Simulation summary

LiCl in Pm-3m by r2SCAN+rVV10 => calculated band gap 5.25 eV [lab value: LiCl (Fm-3m): band gap 9.4 eV]
BaZrTeO6 in P312 by r2SCAN => calculated band gap 3.27 eV